DFT results

Calculations on VMnFeSn (F-43m, no. 216) with DFT-HSE06 (remark: without LO-TO splitting) yield a highest phonon wavenumber at q = 0 (without LO–TO splitting) of 312 cm-1.

Calculations on CoB2 (Pmmn, no. 59) with DFT-PBEsol (remark: without LO-TO splitting) yield a highest phonon wavenumber at q = 0 (without LO–TO splitting) of 762 cm-1.

With DFT-PBEsol, we obtain for Y2Mn2CoNiGe4 (C222, no. 21) (remark: without LO-TO splitting) a highest phonon wavenumber at q = 0 (without LO–TO splitting) of 301 cm-1.

Calculations on MgGa2 (P6/mmm, no. 191) with PET-OMat-S (machine-learned potential) (remark: without LO-TO splitting) yield a highest phonon wavenumber at q = 0 (without LO–TO splitting) of 169 cm-1.

Calculations on RbKSb2S4 (C2, no. 5) with DFT-PBEsol (remark: without LO-TO splitting) yield a highest phonon wavenumber at q = 0 (without LO–TO splitting) of 327 cm-1.

Calculations on In2SbSe (P4/mmm) with DFT-PBEsol (remark: without LO-TO splitting) yield a highest phonon wavenumber at q = 0 (without LO–TO splitting) of 166 cm-1.

Calculations on SrSiSn3 (Fmm2) with PET-OMAD-S (machine-learned potential) (remark: without LO-TO splitting) yield a highest phonon wavenumber at q = 0 (without LO–TO splitting) of 268 cm-1.

With DFT-r2SCAN, we obtain for PdLiIn2 (Fm-3m) (remark: without LO-TO splitting) a highest phonon wavenumber at q = 0 (without LO–TO splitting) of 309 cm-1.

With DFT-r2SCAN, we obtain for Cs2Na2Mg4As3P (I4mm, no. 107) (external pressure of 2 GPa) (remark: without LO-TO splitting) a highest phonon wavenumber at q = 0 (without LO–TO splitting) of 373 cm-1.

Calculations on MgGa2Te4 (I-4, no. 82) with PET-OMat-S (machine-learned potential) (remark: without LO-TO splitting) yield a highest phonon wavenumber at q = 0 (without LO–TO splitting) of 245 cm-1.

With DFT-HSE06, we obtain for Ba2CaLaSb2 (P-4m2, no. 115) (fixed Ba2CaScSb2 cell) (remark: without LO-TO splitting) a highest phonon wavenumber at q = 0 (without LO–TO splitting) of 177 cm-1.

Calculations on Rb2TlRhF6 (Fm-3m, no. 225) with DFT-HSE06 (remark: without LO-TO splitting) yield a highest phonon wavenumber at q = 0 (without LO–TO splitting) of 538 cm-1.

With DFT-HSE06, we obtain for LiCuGa2Se4 (I-42m, no. 121) (under uniaxial strain of +0.5% in the [100] direction) (remark: without LO-TO splitting) a highest phonon wavenumber at q = 0 (without LO–TO splitting) of 372 cm-1.

With PET-MAD-S 1.6 (machine-learned potential), we obtain for Sr2Ag3In (Cm) (remark: without LO-TO splitting) a highest phonon wavenumber at q = 0 (without LO–TO splitting) of 143 cm-1.

With DFT-r2SCAN, we obtain for BaSrCa2Sb2O (I4mm) (-3.6% biaxial strain in the (001) plane) (remark: without LO-TO splitting) a highest phonon wavenumber at q = 0 (without LO–TO splitting) of 327 cm-1.

With GAM, we obtain for K4Na2AsSb (P-6m2, no. 187) (remark: without LO-TO splitting) a highest phonon wavenumber at q = 0 (without LO–TO splitting) of 143 cm-1.

With DFT-HSE06, we obtain for FeNbO4 (Pnc2, no. 30) (remark: not the ground state; without LO-TO splitting) a highest phonon wavenumber at q = 0 (without LO–TO splitting) of 861 cm-1. As measured, FeNbO4 (monoclinic, ordered wolframite type, P2/c) has a highest zone-centre phonon of 818 cm⁻¹ (powder, Raman).

Calculations on SrBi2Al2O7 (R32, no. 155) with DFT-r2SCAN (remark: without LO-TO splitting) yield a highest phonon wavenumber at q = 0 (without LO–TO splitting) of 926 cm-1.

Calculations on Ti2WRu (Fm-3m, no. 225) with DFT-HSE06 (remark: without LO-TO splitting) yield a highest phonon wavenumber at q = 0 (without LO–TO splitting) of 282 cm-1.

Calculations on Hg3MgSeTe3 (Pmm2, no. 25) with SOGGA (remark: without LO-TO splitting) yield a highest phonon wavenumber at q = 0 (without LO–TO splitting) of 253 cm-1.

With DFT-r2SCAN, we obtain for Zn4SiGeO8 (F-43m, no. 216) (remark: without LO-TO splitting) a highest phonon wavenumber at q = 0 (without LO–TO splitting) of 797 cm-1.

With DFT-r2SCAN, we obtain for Lu2AlSn3O6 (C2/m, no. 12) (remark: without LO-TO splitting) a highest phonon wavenumber at q = 0 (without LO–TO splitting) of 596 cm-1.

With PET-OMat-S (machine-learned potential), we obtain for Li2NaInCl6 (R3, no. 146) (-2.4% equibiaxial strain in (10-10), other strain components zero) (remark: without LO-TO splitting) a highest phonon wavenumber at q = 0 (without LO–TO splitting) of 284 cm-1.

With DFT-PBEsol, we obtain for GaIn2AlN4 (Cmmm, no. 65) (remark: without LO-TO splitting) a highest phonon wavenumber at q = 0 (without LO–TO splitting) of 623 cm-1.

With r2SCAN+D3(BJ), we obtain for SiCl3 (R-3, no. 148) (external pressure of 6 GPa) (remark: without LO-TO splitting) a highest phonon wavenumber at q = 0 (without LO–TO splitting) of 659 cm-1.

With SevenNet-0 (machine-learned potential), we obtain for Mg3ZnS3Te (Pm, no. 6) (remark: without LO-TO splitting) a highest phonon wavenumber at q = 0 (without LO–TO splitting) of 294 cm-1.

Calculations on V2WMo (Fm-3m, no. 225) (external pressure of 3 GPa) with DFT-PBEsol (remark: without LO-TO splitting) yield a highest phonon wavenumber at q = 0 (without LO–TO splitting) of 301 cm-1.

With DFT-PBEsol, we obtain for zinc-blende BP (F-43m) (+4.5% shear strain between [110] and [001]) (remark: without LO-TO splitting) a highest phonon wavenumber at q = 0 (without LO–TO splitting) of 833 cm-1. When unstrained BP (zinc blende, F-43m) is measured, the highest zone-centre phonon is 794 cm⁻¹ (300 K, Raman scattering).

Calculations on ZrTaSnS6 (P3m1, no. 156) (external pressure of 2 GPa) with rVV10 (remark: without LO-TO splitting) yield a highest phonon wavenumber at q = 0 (without LO–TO splitting) of 359 cm-1.

With HSE06+D3, we obtain for 3R-GaSe (under uniaxial strain of +1.6% in the [11-20] direction) (remark: without LO-TO splitting) a highest phonon wavenumber at q = 0 (without LO–TO splitting) of 309 cm-1. In experiments on unstrained GaSe (γ, R3m), the highest zone-centre phonon is 307.4 cm⁻¹ (single crystal, 298 K, A1 mode, Raman scattering).

Calculations on L10 FePt (P4/mmm) with DFT-PBEsol (remark: without LO-TO splitting) yield a highest phonon wavenumber at q = 0 (without LO–TO splitting) of 240 cm-1.

Calculations on ZrTiPtS6 (P3m1, no. 156) with HSE06+D3(BJ) (remark: without LO-TO splitting) yield a highest phonon wavenumber at q = 0 (without LO–TO splitting) of 397 cm-1.